Calculated properties

When triclinic BaCoP₂O₇ (No. 2) is calculated with PBE+U, the a is 5.370 angstrom, the unit cell dimension b is 7.555 angstrom and the c is 7.661 angstrom. In experiments on BaCoP2O7 (P-1), a = 5.323 Å (diffraction, on the paper's own axes). When trigonal ordered SnS₁.₇₅Se₀.₂₅ (No. 156) (uniaxial strain ε = +3% along [0001]) is calculated with PBE+D3(BJ), the electron effective mass m* is 0.38 m_e. When Ca3GdCoO6 (R-3c) is calculated with PBE+U, the atomic volume is 12.6 Å3/atom. We ran DFT (PBE) on tetragonal PbSn₄ (No. 119) and found that its atomic volume is 38.4 Å3/atom.